Computed values

At the SevenNet-l3i5 (machine-learned potential) level, Cu2Ir2OS5 (No. 1) shows a volume of 16.7 Å³ per atom.
At the PBEsol level, BaBiPdSb (No. 63) shows a volume of 28.6 Å³ per atom.
As measured, Li2O4Te (P4122) has a volume of 10.82 Å³/atom (diffraction). According to MACE-MPA-0+D3(BJ) (machine-learned potential), Li2O4Te (No. 91) has a volume of 10.9 Å³ per atom.
According to r2SCAN+SOC, AuTa5 (No. 65) has a volume of 17.7 Å³ per atom.